At the HSEsol level, cotunnite HfO2 (-3% axial strain along [010] at fixed cross-section) shows a calculated smallest direct gap of 4.586 eV. Experimentally, unstrained HfO2 (phase not stated) has a smallest direct gap of 5.9 eV.
According to r2SCAN+D4+SOC, K3CsFr2I6 (space group C2/m, no. 12) has a calculated smallest direct gap of 3.947 eV.
According to B1WC, LiCNS (space group R3m, no. 160) has a calculated smallest direct gap of 6.078 eV.
At the HISS level, Ag2RbFrTe2 (space group P-3m1, no. 164) (3 GPa) shows a calculated smallest direct gap of 1.817 eV.
At the HSE06 level, Cs2TeO3 (space group P321, no. 150) shows a calculated smallest direct gap of 4.891 eV.
At the r2SCAN level, SnSc2SiO7 (space group Cm, no. 8) (constrained to the Sc2SnGeO7 lattice) shows a calculated smallest direct gap of 4.604 eV.
According to N12-SX, GaAg2BO4 (space group I-4, no. 82) (biaxial ε∥ = +0.75%, (001) plane) has a calculated smallest direct gap of 2.328 eV, an energy relative to the unstrained cell of 0.399 meV/atom and a mean in-plane stress, positive in tension of 0.925 GPa.
According to LDA, NbAlO4 (space group Cmmm, no. 65) (+2% biaxial strain in (100), no Poisson relaxation) has a calculated smallest direct gap of 1.580 eV.
At the AM05 level, Ga5P4Sb (space group Imm2) shows a calculated smallest direct gap of 0.669 eV.
According to LDA, SrC2 (space group C2/m, no. 12) (constrained to the CaC2 lattice) has a calculated smallest direct gap of 1.777 eV.
At the r2SCAN level, Zn5Se4Te (space group I-4m2, no. 119) (+2% biaxial strain in (100), no Poisson relaxation) shows a calculated smallest direct gap of 1.327 eV.
According to r2SCAN+D3(BJ), Mo2S2SeTe (space group Cm, no. 8) (biaxial ε∥ = +2%, (100) plane) has a calculated smallest direct gap of 1.075 eV.
According to HISS+SOC, Zn4CdSe2Te3 (space group R3m, no. 160) (+2% axial strain along [1-100] at fixed cross-section) has a calculated smallest direct gap of 1.149 eV, an energy relative to the unstrained cell of 2.957 meV/atom and a uniaxial stress, positive in tension of 1.706 GPa.
According to DSH, CuPN2 (space group I-42d, no. 122) (ε_[001] = +1.6%, uniaxial) has a calculated smallest direct gap of 4.531 eV.
According to HSE06, Mg3Pb4S7 (space group R-3m) (+1.5% uniaxial strain along [0001]) has a calculated smallest direct gap of 1.482 eV.
At the HSE06 level, LuYPSbO8 (space group I-4m2, no. 119) (constrained to the YLuPAsO8 lattice) shows a calculated smallest direct gap of 5.264 eV.
According to LDA, CdI2-type SiS2 has a calculated smallest direct gap of 1.831 eV.
According to HISS+SOC, InGaK2O4 (space group P2/m, no. 10) has a calculated smallest direct gap of 5.322 eV.
According to r2SCAN, CdTe (space group P42/mnm) has a calculated smallest direct gap of 1.295 eV. Experimentally, CdTe (cubic, F-43m) has a band gap of 1.44 eV (direct).
At the vdW-DF-cx level, LiAgIn2Se3Te (space group P1) shows a calculated smallest direct gap of 0.772 eV.
At the HSE06 level, AlB2N3 (space group P6_3mc, no. 186) shows a calculated smallest direct gap of 6.643 eV.
According to HSE06, HfAu2BaSe3S (space group P1, no. 1) (constrained to the BaAg2HfSe3S lattice) has a calculated smallest direct gap of 1.638 eV.
According to TASK, Zn7CdS4Se4 (space group P3m1, no. 156) has a calculated smallest direct gap of 2.343 eV.
According to r2SCANh, Ca2SSe (space group R-3m) (+1.5% biaxial strain in the (0001) plane) has a calculated smallest direct gap of 4.117 eV.
At the DD-r2SCANH level, Ga3GeCN3 (space group Pm) (on the lattice of Ga3SiCN3) shows a calculated smallest direct gap of 3.993 eV.
At the HSE06 level, CdMg2O3 (space group P-3m1, no. 164) (biaxial ε∥ = -1.6%, (10-10) plane) shows a calculated smallest direct gap of 3.774 eV.
At the HSE06 level, cubic antiperovskite Ca3GeO (space group Pm-3m) (+0.75% uniaxial strain along [001]) shows a calculated smallest direct gap of 0.467 eV, an energy relative to the unstrained cell of 0.457 meV/atom and a uniaxial stress, positive in tension of 0.922 GPa. In experiments on unstrained Ca3GeO (Imma), the band gap is 0.8 eV (powder, diffuse reflectance).
At the RS-DDH level, ScAlO3 (space group P2_1/m, no. 11) shows a calculated smallest direct gap of 7.296 eV.
At the HSE06 level, CaF2 (space group Fm-3m) (+3.38% shear strain between [001] and [110]) shows a calculated smallest direct gap of 9.697 eV. Measurements on unstrained CaF2 (Fm-3m) find a smallest direct gap of 12.1 eV (far-UV reflectance).
According to HSE06, GeTiO4 (space group Cc, no. 9) (constrained to the GeSiO4 lattice) has a calculated smallest direct gap of 6.172 eV.
According to GW (G₀W₀@r2SCAN), zircon VScO4 has a calculated smallest direct gap of 4.591 eV. In experiments on it, the optical gap is 3.49 eV (77 K, lowest band of the luminescence excitation spectrum).
At the rMGGAC level, Na2AgBr3 (space group Immm) shows a calculated smallest direct gap of 3.788 eV.